DFT results

WMnRuAl in F-43m, cubic by r²SCAN → lowest optical phonon at the zone centre (negative if imaginary) 169.3 cm⁻¹
MgCdO2 in I-42d, tetragonal by TASK → hole mass (harmonic mean over directions) 1.427 m_e
GaCl2I in C2/m, monoclinic by rVV10 → volume 33.3 Å³ per atom
Ag5Cu in P-3m1, trigonal by PET-MAD-S 1.6 (machine-learned potential) → volume 16.5 Å³ per atom
cesium lead tribromide (CsPbBr3) in R-3c, rhombohedral, (0001) plane strained biaxially by -3% by r²SCAN → volume 40.4 Å³ per atom; vs observed: unstrained CsPbBr3 (Pnma): volume = 39.66 Å³/atom (293 K, diffraction)
RbScGeBr6 in P312, trigonal by GGA-PBEsol (remark: without LO-TO splitting) → highest zone-center phonon 253 cm⁻¹
In3Ga5P2As6 in R3m, rhombohedral by MACE-MPA-0+D3(BJ) (machine-learned potential) → bulk modulus 66 GPa
Nb5Cr in Cmmm, orthorhombic, (010) plane strained biaxially by -2.4% by r²SCAN → lowest optical phonon at the zone centre (negative if imaginary) 117.1 cm⁻¹